First-principles data

With LDA, we obtain for ordered Sc₀.₂₅Al₀.₇₅BN₂ in Pm a theoretical band gap of 2.3 eV. Calculations on LaBiAl₂O₆ in R32 (+3% (0001) biaxial strain, out-of-plane dimension fixed) with PBE yield a theoretical band gap of 2.5 eV. With PBE+D2, we obtain for MgZnH2F2 in Cmmm a theoretical band gap of 1.1 eV. Calculations on ordered Sn₀.₂₅Si₀.₇₅O₂ in C2/m with PBEsol yield a theoretical band gap of 3.0 eV. Calculations on NaAgO₂ in C2/m with WC yield a theoretical band gap of 0.7 eV. Calculations on AuInSn in P3m1 with r2SCAN yield a theoretical band gap of 0.0 eV. With HSE06+SOC, we obtain for ordered AuBr₀.₅I₀.₅ in Amm2 (fixed Au₂ClI cell) a theoretical band gap of 0.0 eV. Calculations on YLuO₃ in R-3c with HSE06@PBE yield a theoretical band gap of 5.4 eV. Calculations on Al₃P₃N₈ in P-6 with r2SCAN yield a theoretical band gap of 0.8 eV. Calculations on titanium orthosilicate in P2₁/c (fixed GeSiO₄ cell) with PBEsol yield a theoretical band gap of 1.6 eV. As measured, unstrained AlSb (sphalerite, F-43m) has a band gap of 1.6 eV (298 K). Calculations on AlSb in F-43m (+3% uniaxial strain along [001], other dimensions held) with B3LYP yield a theoretical band gap of 2.4 eV. As measured, unstrained CaIrO3 (post-perovskite, Cmcm) has a band gap of 0.34 eV (resistivity). Calculations on post-perovskite calcium iridate ((001)-plane biaxial strain: +1%) with PBE yield a theoretical band gap of 0.0 eV.